Calculated properties

Crystal & System & Theory & Volume per atom [Å³/atom] & lab value \\
\hline
aurivilliusite (Hg$_{2}$OI) & -0.8% uniaxial strain along [100] & PET-MAD-S 1.6+D3(BJ) (machine-learned potential) & 25 & unstrained Hg2OI (C2/c): volume 25.21 Å³/atom (diffraction) \\